Calculations on a 2D sheet of niobium rhenium sulfide (NbReS$_{4}$) (ε$_{biax}$ = +1.6% in plane) with PBE yield an electron affinity of 4.7 eV.
With MACE-MPA-0 (machine-learned potential), we obtain for strontium indium arsenide (SrIn$_{2}$As$_{2}$) (P6$_{3}$/mmc) (-2.4% uniaxial strain parallel to [11-20]) an energy relative to the unstrained cell of 3.516 meV/atom and a uniaxial stress, positive in tension of -1.608 GPa.
Calculations on calcium copper oxide (CaCuO$_{2}$) (Cmcm) (with the lattice vectors of SrCuO$_{2}$) with r2SCAN yield a density of states within about 0.2 eV of the Fermi level of 0.177 states/eV per atom.
Calculations on tungsten titanium silicide (WTiSi$_{4}$) (Cmme) with PBEsol yield a density of states within about 0.4 eV of the Fermi level of 0.332 states/eV per atom.
Calculations on Mn3 Ni3 P2 Sb1 (P-6) (with the lattice vectors of Mn$_{3}$Ni$_{3}$AsP$_{2}$) with PBEsol yield a calculated band gap of 0.0 eV.
Calculations on zinc tin phosphide (ZnSnP$_{2}$) (I-42d) (with the lattice vectors of ZnSnAs$_{2}$) with r2SCAN yield a mean distance to the nearest neighbour of 2.515 Å and a mean distance from the P site to its 4 nearest neighbours of 2.543 Å.
Measurements on SrCd2P2 (P-3m1) at ambient pressure find a = 4.338 Å (powder, Guinier X-ray diffraction). With PBEsol, we obtain for strontium cadmium phosphide (SrCd$_{2}$P$_{2}$) (P-3m1) (P = 6 GPa) a lattice constant a of 4.216 Å, a lattice constant c of 6.940 Å, a density of 5.820 g/cm³, a mean distance to the nearest neighbour of 2.648 Å and a mean distance from the Sr site to its 6 nearest neighbours of 2.978 Å.
With PBEsol, we obtain for As1 P1 Ta2 (Imm2) (remark: doubtful: it includes the strain energy of another functional's geometry) an energy relative to the P-6m2 order with 25% unlike pairs of 24.04 meV/atom.
Calculations on strontium aluminum tantalate (Sr$_{2}$AlTaO$_{6}$) (P4/mmm) with PW91 (remark: doubtful) yield a hole mass (harmonic mean over directions) of 1.248 m_e.
With HSE06@PBE, we obtain for O8 Si1 Sn3 (R-3) ((10-10) biaxial strain, ε = +1.5%) a calculated band gap of 2.2 eV.
In the lab, MgZn2O3 (alloy, P63mc) shows a band gap of 3.99 eV (film, optical transmission). With HSE06@PBE, we obtain for magnesium zinc oxide (MgZn$_{2}$O$_{3}$) (P3m1) ((10-10) biaxial strain, ε = +1.5%) a calculated band gap of 2.9 eV.
With PET-MAD-S 1.6 (machine-learned potential), we obtain for cadmium mercury zinc sulfide (Cd$_{3}$HgZn$_{2}$S$_{6}$) (P3m1) a bulk modulus of 62 GPa.